Simulation summary

When CoGe2 [Fm-3m] (spin-orbit: if heavy) is calculated with linear response in r²SCAN, the electron-phonon coupling constant λ is 0.56.
When Sc4Tc3Ni [Im-3m] (spin-orbit: if heavy) is calculated with linear response in r²SCAN, the electron-phonon coupling constant λ is 1.46.
We ran linear response in r²SCAN on ScTi₄ZnB₄N [Pmmm] and found that its electron-phonon coupling constant λ is 0.24.
We ran linear response in r²SCAN on LiCu₂Si [Fm3̄m] (spin-orbit: if heavy) and found that its electron-phonon coupling constant λ is 0.28.
When LaPdSi3 (I4mm) is measured, the electron–phonon coupling constant is 0.51 (polycrystal, by McMillan's formula, from Tc and Debye temperature). When LaPdSi3 [I4mm] (spin-orbit: if heavy) is calculated with linear response in r²SCAN, the electron-phonon coupling constant λ is 0.42.
We ran linear response in r²SCAN on Cu2GeSb [P-6m2] and found that its electron-phonon coupling constant λ is 0.59.
We ran linear response in r²SCAN on ScGeTe [P4/nmm] and found that its electron-phonon coupling constant λ is 0.73.
We ran linear response in r²SCAN on Sc₃ZrC₃O [Pmmm] and found that its electron-phonon coupling constant λ is 0.35.
We ran linear response in r²SCAN on Nb2MoAl [P42/mmc] (spin-orbit: if heavy) and found that its electron-phonon coupling constant λ is 1.42.
We ran linear response in r²SCAN on Pd₆PH₃ [P4mm] (spin-orbit: if heavy) and found that its electron-phonon coupling constant λ is 0.67.
When Mo₄TcSiB₂ [I4/mcm] (spin-orbit: if heavy) is calculated with linear response in r²SCAN, the electron-phonon coupling constant λ is 1.07.
When MgScS₂ [R3̄m] (spin-orbit: if heavy) is calculated with linear response in r²SCAN, the electron-phonon coupling constant λ is 0.37.
When Mo₃GeB₄ [P6̄m2] (spin-orbit: if heavy) is calculated with linear response in r²SCAN, the electron-phonon coupling constant λ is 0.73.
When Nb₄Mo₂C₅ [C2/m] (spin-orbit: if heavy) is calculated with linear response in r²SCAN, the electron-phonon coupling constant λ is 0.90.
When TiNb₂Cu [P4/nmm] (spin-orbit: if heavy) is calculated with linear response in r²SCAN, the electron-phonon coupling constant λ is 1.27.
When AgSbTe₃ [R3m] is calculated with linear response in PBEsol, the electron-phonon coupling constant λ is 0.78.
We ran linear response in r²SCAN on PmPt2B2C [P4/mmm] and found that its electron-phonon coupling constant λ is 0.91.
We ran linear response in r²SCAN on Pd₆BH₃ [P31m] and found that its electron-phonon coupling constant λ is 0.35.
When SrCa₃Al₃Si₅ [P3m1] is calculated with linear response in r²SCAN, the electron-phonon coupling constant λ is 0.59.
When CuBe₆ [R3̄] (spin-orbit: if heavy) is calculated with linear response in r²SCAN, the electron-phonon coupling constant λ is 0.34.
When V2Cr2SiB6 [Cmmm] is calculated with linear response in r²SCAN, the electron-phonon coupling constant λ is 0.25.
We ran linear response in r²SCAN on Sc₂H₂S [P3̄m1] (spin-orbit: if heavy) and found that its electron-phonon coupling constant λ is 0.15.
We ran linear response in r²SCAN on L12 TiAl3 [Pm-3m] (spin-orbit: if heavy) and found that its electron-phonon coupling constant λ is 0.33.
We ran linear response in PBEsol on trigonal BaSi₂ and found that its electron-phonon coupling constant λ is 0.40.